We ran r2SCAN on Ho2O3 (space group No. 12) and found that its volume per atom is 13.4 Å^3/atom. Experimentally, Ho2O3 (Ia-3) has a volume of 14.91 Å³/atom (diffraction).

When Mn2AuHg (space group No. 225) is calculated with r2SCAN, the volume per atom is 17.3 Å^3/atom.

We ran HSE06+D3 on CuSi2P3 (space group No. 44) and found that its magnetization M is 0.00 μ_B/atom.

When Mg3Ga2Al4 (space group No. 189) is calculated with r2SCAN, the magnetization M is 0.00 μ_B/atom.

When Ca2BeN2 (space group No. 139) is calculated with HSE06, the E_f is -0.97 eV atom⁻¹.

When CuGaI4 (space group No. 50) is calculated with vdW-DF-cx, the volumetric mass density is 5.18 g/cm^3 and the formation energy with respect to competing phases is -21 meV/atom.

We ran r2SCAN on TcIr3 (space group No. 194) and found that its volumetric mass density is 19.81 g/cm^3, its formation energy with respect to competing phases is 24 meV/atom, its atomization energy per atom is 7.08 eV atom⁻¹ and its electronic DOS g(E_F) is 0.90 per eV per atom.

We ran HSE06 on CsBiOSe (space group No. 129) and found that its E_f is -1.00 eV atom⁻¹.

When CaCuAs (space group No. 194) is calculated with HSE06, the E_f is -0.94 eV atom⁻¹.

When Sn(OH)2 (space group C2/c) is calculated with HSE06, the theoretical band-gap energy is 2.38 eV.

We ran r2SCAN+rVV10 on TaIrSn (space group F-43m) and found that its E_f is -0.61 eV atom⁻¹.

We ran r2SCAN on α-ZnCl2 and found that its clamped-ion dielectric permittivity ε(∞) is 2.99.

We ran HSE06 on KBi3O4Cl2 (space group No. 38) and found that its magnetization M is 0.00 μ_B/atom.

When Li8Ba (space group No. 164) is calculated with r2SCAN, the E_f is 0.03 eV atom⁻¹.

When FeRuP8 (space group No. 5) is calculated with r2SCAN, the volumetric mass density is 4.40 g/cm^3, the formation energy with respect to competing phases is 25 meV/atom and the atomization energy per atom is 4.22 eV atom⁻¹.

When ScInCl6 (space group No. 146) is calculated with r2SCAN+rVV10, the volumetric mass density is 2.98 g/cm^3, the formation energy with respect to competing phases is 12 meV/atom and the atomization energy per atom is 3.82 eV atom⁻¹.

When RbReO4 (space group No. 141) is calculated with r2SCAN, of the electrons alone, at long wavelengths, the n is 1.514 and the linear birefringence is 0.030.

When NaAuZn2 (space group No. 225) is calculated with r2SCAN, the spectral width of the transparent region above the lowest plasmon frequency is 0.00 eV, the spectral width of the hyperbolic region is 0.00 eV, the CIELAB chroma C*_ab is 9, the CIE 1976 lightness (L*) is 87, the red–green coordinate a* is 7 and the b* color value (+ yellow, − blue) is -6.

When TiTaH4 (space group No. 123) is calculated with r2SCAN, the E_f is -0.35 eV atom⁻¹.

When Ag2CdGeS4 (space group Pmn21) is calculated with r2SCAN+rVV10 (remark: without LO-TO splitting), the highest Γ-point phonon frequency is 391 1/cm.

When BaZnGaSn2 (space group I4mm) is calculated with r2SCAN, the electrical resistivity at 300 K is 14.5 micro-ohm cm.

We ran HSE06 on Cs2PbBi2Te5 (space group No. 166) and found that its theoretical band-gap energy is 1.05 eV.

We ran PBEsol on ordered ScTe0.5Se0.5 (space group No. 187) and found that its intrinsic (phonon-limited) resistivity along the easy transport direction at 300 K is 38.81 micro-ohm cm, its maximum-to-minimum directional resistivity ratio is 1.29, its resistivity due to phonon scattering at 77 K, calculated with Ziman's formula is 7.13 micro-ohm cm, its phonon-limited TCR at 300 K is 0.36 % per K, its τ_Drude(300 K) is 11.8 fs and its ħω_p (PBEsol) is 3.01 eV.

When InTe (space group No. 160) is calculated with r2SCAN, the volume per atom is 37.5 Å^3/atom. When InTe (Fm-3m) is measured, the volume is 29.22 Å³/atom (diffraction).